First-principles data

Ta2Sr3O8 [R-3m] was studied in DFT (PBEsol), where its volume equals 15.5 Å³ per atom.
CoTa5 [P2/m] was studied in EAM (force field), where its volume equals 16.9 Å³ per atom.
HfRuI6 [P-31m] was studied in r²SCAN+D3(BJ), where its volume equals 36.2 Å³ per atom.
Within WC, Sc2N [P-3m1] is found to have a volume of 15.8 Å³ per atom.
2Ha-TaSe2 was studied in rVV10, where its volume equals 23.1 Å³ per atom. Measurements on it find a volume of 21.58 Å³/atom (diffraction).
Within DFT-LDA, SrMg2InAl [I4mm] is found to have a volume of 25.3 Å³ per atom.
Within DFT (PBEsol), HgMg2P2 [P3m1] is found to have a volume of 19.6 Å³ per atom.
Within SevenNet-0 (machine-learned potential), CuLaP [P63/mmc] is found to have a volume of 20.3 Å³ per atom.